{"formula": "Ge2Si4W3(010) surface", "sg": "C2/m, monoclinic", "case": "slab thickness = 6.9 Å", "xc": "PET-MAD-S 1.6 (machine-learned potential)", "surface energy [J/m2]": 2.00}
{"formula": "NiTe2Zr6", "sg": "P-62m, hexagonal", "xc": "DFT-LDA", "density of states within about 0.4 eV of the Fermi level [states/eV per atom]": 0.731}
{"formula": "CuOsZr2", "sg": "P4/mmm, tetragonal", "case": "neutral Zr on the Cu site, pure-element reservoirs, 32-atom supercell", "xc": "PET-MAD-S 1.6 (machine-learned potential)", "formation energy [eV]": 1.22}
{"formula": "chalcopyrite AgInS2", "sg": "I-42d", "case": "(110) surface, 4.2 Å film", "xc": "r2SCAN meta-GGA", "electron affinity [eV]": 3.99}
{"formula": "Hf2Pd(100) surface", "sg": "I4/mmm, tetragonal", "case": "slab thickness = 6.5 Å", "xc": "BLYP", "work function [eV]": 2.67}
{"formula": "CIn2Te(11-20) surface", "sg": "R3m, rhombohedral", "case": "slab thickness = 4.0 Å", "xc": "PBE+D3(BJ)", "electron affinity [eV]": 3.96}
{"formula": "GeC", "sg": "P-6m2", "case": "sheet, 2 layers", "xc": "rev-vdW-DF2", "remark": "without LO-TO splitting", "highest zone-center phonon [cm-1]": 837}
{"formula": "Al4Sb3N", "sg": "P-43m", "xc": "DFT (PBE)", "remark": "doubtful", "density of states within about 0.4 eV of the Fermi level [states/eV per atom]": 0.317}
{"formula": "O5Ta2(010) surface", "sg": "Cmmm, orthorhombic", "case": "slab thickness = 13.0 Å", "xc": "DFT (PBE)", "remark": "doubtful: it includes the strain energy of another functional's geometry", "surface energy [J/m2]": 0.61}
{"formula": "HfZrFe4", "sg": "P-6m2", "case": "neutral Hf vacancy, 36-atom cell", "xc": "r²SCAN+rVV10", "density of states within about 0.4 eV of the Fermi level [states/eV per atom]": 0.600, "spin polarisation near the Fermi level [%]": -17.55, "net spin moment of the cell [μB]": 41.51, "largest spin moment on one atom [μB]": 2.398}
{"formula": "H6Hf2Ti3Zr", "sg": "Pm, monoclinic", "xc": "vdW-DF-cx", "density of states within about 0.4 eV of the Fermi level [states/eV per atom]": 0.577, "energy of mixing from ZrTiH2 and HfTiH2 in the Pm structure [meV/atom]": 2.089}
{"formula": "ordered Sn0.25Si0.25Ge0.5", "sg": "P3m1, trigonal", "xc": "DFT (PBEsol)", "volume [Å³/atom]": 24.8}
{"formula": "InGaPSb", "sg": "P3m1", "case": "(11-20) surface, 6.3 Å film", "xc": "DFT (PBEsol)", "calculated band gap [eV]": 0.22}
{"formula": "Si2Zr(110) surface", "sg": "Fddd, orthorhombic", "case": "slab thickness = 11.0 Å", "xc": "DFT (PBE)", "mean distance to the nearest neighbour [Å]": 2.567, "distance between the film's outermost nuclei [Å]": 10.02, "shortest distance between two atoms [Å]": 2.411}
{"formula": "Mo3S4Se4Ta", "sg": "P3m1, trigonal", "case": "neutral Se vacancy (site 2 of 4), pure-element reservoirs, 36-atom supercell", "xc": "rev-vdW-DF2", "formation energy [eV]": 2.87}
{"formula": "Al2Ti", "sg": "Cmmm, orthorhombic", "case": "neutral Ti vacancy, supercell of 36 atoms", "xc": "DFT (PBE)", "density of states within about 0.4 eV of the Fermi level [states/eV per atom]": 0.521}
{"formula": "ordered In0.5Ga0.5B3Sb4", "sg": "Amm2, orthorhombic", "xc": "DFT (PBE)", "volume [Å³/atom]": 21.5}
{"formula": "zincblende CTi(110) surface", "case": "slab thickness = 10.0 Å", "xc": "DFT (PBE)", "electron affinity [eV]": 3.34}
{"formula": "ordered SrSe0.5S0.5(110) surface", "sg": "P4/mmm, tetragonal", "case": "slab thickness = 9.3 Å", "xc": "r2SCAN meta-GGA", "electron affinity [eV]": 1.84}
{"formula": "MnP-type NiSi(001) surface", "case": "slab thickness = 11.1 Å", "xc": "DFT (PBEsol)", "density of states within about 0.2 eV of the Fermi level [states/eV per atom]": 0.382}
{"formula": "Al3In2N6Sc", "sg": "P31m, trigonal", "xc": "DFT (PBEsol)", "volume [Å³/atom]": 12.7}
{"formula": "2H-SeZn(10-10) surface", "case": "slab thickness = 10.3 Å", "xc": "DFT (PBEsol)", "ionization potential [eV]": 5.66, "experimental value": "SeZn (F-43m): ionisation energy = 6.82 eV (vacuum-cleaved surface)"}
{"formula": "GePtZr", "sg": "F-43m, cubic", "case": "Ta-for-Zr substitution, site fraction 1/8", "xc": "DFT (PBEsol)", "calculated widest gap near the Fermi level [eV]": 1.303, "calculated gap between filled and empty levels [eV]": 0.000}
{"formula": "bcc Li", "case": "neutral monovacancy, supercell of 54 atoms", "xc": "r2SCAN meta-GGA", "mean outward shift of the defect site's first shell of neighbours [Å]": -0.212, "largest shift of a host atom [Å]": 0.212}
{"formula": "AgBrGaN", "sg": "R3m, rhombohedral", "case": "Ge-for-Ga substitution, site fraction 1/7", "xc": "PET-OMAD-S+D3(BJ) (machine-learned potential)", "substitution energy [eV]": 0.90}
{"formula": "hcp Os", "xc": "PET-OMat-S (machine-learned potential)", "volume [Å³/atom]": 14.4, "experimental value": "volume = 13.99 Å³/atom (diffraction)"}
{"formula": "ordered Cd0.5Zn0.5Se0.5Te0.5(11-20) surface", "sg": "P3m1, trigonal", "case": "slab thickness = 6.5 Å", "xc": "HSE06@PBE", "calculated band gap [eV]": 2.51}
{"formula": "ordered Mg0.2Zn0.8O", "sg": "Cm, monoclinic", "xc": "PBE0@PBE", "calculated widest gap near the Fermi level [eV]": 3.528, "calculated gap between filled and empty levels [eV]": 3.528, "experimental value": "Mg0.2Zn0.8O (wurtzite, P63mc): band gap = 3.58 eV (film, 300 K, UV-Vis transmittance and reflectance)"}
{"formula": "GeTe", "sg": "P63/mmc", "case": "(10-10) surface, 14.7 Å film", "xc": "SevenNet-0 (machine-learned potential)", "surface energy [J/m2]": 0.21}
{"formula": "Al3GaAs4", "sg": "P-43m", "xc": "PET-MAD-S 1.6+D3(BJ) (machine-learned potential)", "volume [Å³/atom]": 22.6}
{"formula": "wurtzite MgTe(10-10) surface", "sg": "P63mc, hexagonal", "case": "slab thickness = 15.8 Å", "xc": "DFT (PBEsol)", "mean distance to the nearest neighbour [Å]": 2.750, "distance between the film's outermost nuclei [Å]": 13.68, "shortest distance between two atoms [Å]": 2.666}
{"formula": "AgCa(010) surface", "sg": "Cmcm, orthorhombic", "case": "slab thickness = 11.4 Å", "xc": "PW91", "remark": "doubtful: it includes the strain energy of another functional's geometry", "surface energy [J/m2]": 0.53}